DFT results

crystal	space group	theory	result	lab value
Co4InSn6	I-42m	DFT-r2SCAN	maximum ρλ over the transport axes 21.4 ×10⁻¹⁶ Ω m²	-
Cu5SiSb	P4/mmm	DFT-r2SCAN	imaginary part of the interband dielectric function at 0.5 eV 36; imaginary part of the interband dielectric function at 0.75 eV 21; imaginary part of the interband dielectric function at 1 eV 9.8; imaginary part of the interband dielectric function at 1.25 eV 6.7; imaginary part of the interband dielectric function at 1.5 eV 5.4; imaginary part of the interband dielectric function at 2 eV 8.9	-
Sn6SbAs2Te3	C2/m	r2SCAN+rVV10	imaginary part of the interband dielectric function at 3 eV 13; imaginary part of the interband dielectric function at 5 eV 2.9	-
Rb2UNbO6	Fm-3m	r2SCAN+U	electron DOS effective mass 9.5 m₀; effective conduction band density of states (300 K) 7.4e+20 cm^-3; splitting between the lowest CB and the next like-spin CB 0.00 eV; density-of-states mass md* for holes 37 m₀; Nv at room temperature 5.7e+21 cm^-3; energy separation to the next valence band of the same spin 0.75 eV	-
Sr(BF4)2 (strontium tetrafluoroborate)	C2/m	DFT-r2SCAN	volume per atom 11.8 Å^3/atom	Sr(BF4)2 (Pbca): volume = 14.03 Å³/atom (296 K, diffraction)
Zr5Ir	C2/m	DFT-r2SCAN	maximum ρλ over the transport axes 17.3 ×10⁻¹⁶ Ω m²	-
Zr2GaN	R-3m	DFT-r2SCAN	bulk modulus 152 GPa	-
LiPbP3O9	P-1	DFT-r2SCAN	O 2p electron count per atom (filled states) 5.0; band center ε_2p − E_VBM of occupied O states -3.18 eV	-
Na3GeSe3	P21/c	r2SCAN+rVV10	electric field gradient Vzz at Ge -4.94 ×10²¹ V/m²; η of the EFG at Ge 0.24; Ge quadrupolar coupling magnitude 23.4 MHz; highest nuclear quadrupole resonance frequency of germanium 3.88 MHz	-
Cr(O2)F4	P-1	r2SCAN+rVV10	mean Bader atomic volume of chromium 6.8 Å³; mean Bader atomic volume of oxygen 14.6 Å³; mean Bader atomic volume of fluorine 13.7 Å³	-
AgIn5O8	F-43m	DFT-r2SCAN	CIELAB lightness L* 42; a* coordinate in CIELAB color space 0.00; yellowness (b*) -6; CIELAB chroma C* 6	-
SrBi2S4	Pnma	r2SCAN shifted to the HSE06 gap + spin-orbit coupling	computed absorption threshold measured from the band-gap energy 0.11 eV; direct absorption onset at α = 10 μm⁻¹ 1.97 eV; absorption coefficient at 589 nm from direct transitions 16 per μm; ideal PCE at 0.5 μm absorber thickness (direct transitions only) 29.6 %	-